Calculated properties

[TPSSh] Mg2CdSe3 (Cc), P substituting for Se (site 2 of 3), 1 in 18: calculated widest gap near the Fermi level = 1.532 eV, calculated gap between filled and empty levels = 0.974 eV, net spin moment of the cell = 1 μB, largest spin moment on one atom = 0.294 μB
[HSE06] Cs3TeO3F3 (R3, #146): calculated widest gap near the Fermi level = 4.823 eV, calculated gap between filled and empty levels = 4.823 eV
[HSE06+D3(BJ)] orthorhombic CuGeO3, Br at the O position (3-fold site), 1-in-18 replacement (remark: not the ground state): calculated widest gap near the Fermi level = 1.878 eV, calculated gap between filled and empty levels = 0.019 eV, net spin moment of the cell = 5 μB, largest spin moment on one atom = 0.775 μB; vs observed: undoped CuGeO3 (Pmma): optical gap = 3.5 eV (roughly, at an unstated temperature, from the absorption edge)
[r2SCAN] Ga2Se2Te (Cc, #9): calculated widest gap near the Fermi level = 1.588 eV, calculated gap between filled and empty levels = 1.588 eV
[PBEsol] Sb2AsS2, neutral Sb vacancy (3-fold site) in a sheet, 30-atom cell (remark: doubtful): calculated widest gap near the Fermi level = 0.381 eV
[PBEsol0] ZrPtSe4 (C2/m, #12), neutral Pt self-interstitial, cell size N_atoms = 36: calculated widest gap near the Fermi level = 0.420 eV, calculated gap between filled and empty levels = 0.420 eV
[HSE06] Cd3Zn4Te7 (P1, #1): calculated widest gap near the Fermi level = 1.797 eV, calculated gap between filled and empty levels = 1.797 eV
[HSE06] Na2SrThTe4 (P2/m, #10), Cl at the Te position (next to 3 Na, 1 Sr and 2 Th), 1-in-16 replacement: calculated widest gap near the Fermi level = 1.327 eV, calculated gap between filled and empty levels = 0.400 eV, net spin moment of the cell = 1 μB, largest spin moment on one atom = 0.239 μB
[DD-r2SCANH] GdSF (P4/nmm, #129), neutral F monovacancy, cell size N_atoms = 24 (remark: doubtful: the run may have ended in a false, metastable or unconverged electronic or spin state): calculated widest gap near the Fermi level = 1.509 eV, calculated gap between filled and empty levels = 0.000 eV, net spin moment of the cell = 55.75 μB; vs observed: undoped GdSF (P4/nmm): band gap = 2.53 eV (optical absorption edge)
[sX-LDA] chalcopyrite ZnGeP2 (I-42d, #122), Te at the Ge position, 1-in-8 replacement: calculated widest gap near the Fermi level = 0.253 eV, calculated gap between filled and empty levels = 0.000 eV; vs observed: undoped ZnGeP2 (chalcopyrite, I-42d): band gap = 2.2 eV (0 K, direct)
[PBEsol] NaAgV2O4F4 (P2/c, #13), neutral Ag monovacancy, cell size N_atoms = 48: calculated widest gap near the Fermi level = 1.726 eV, calculated gap between filled and empty levels = 0.000 eV
[TPSSh] Sr2SnO4 (P4_2/ncm, #138), Zr at the Sn position, 1-in-4 replacement: calculated widest gap near the Fermi level = 4.261 eV, calculated gap between filled and empty levels = 4.261 eV; vs observed: undoped Sr2SnO4 (Cmce): optical gap = 4.6 eV (roughly, at an unstated temperature, by optical absorption)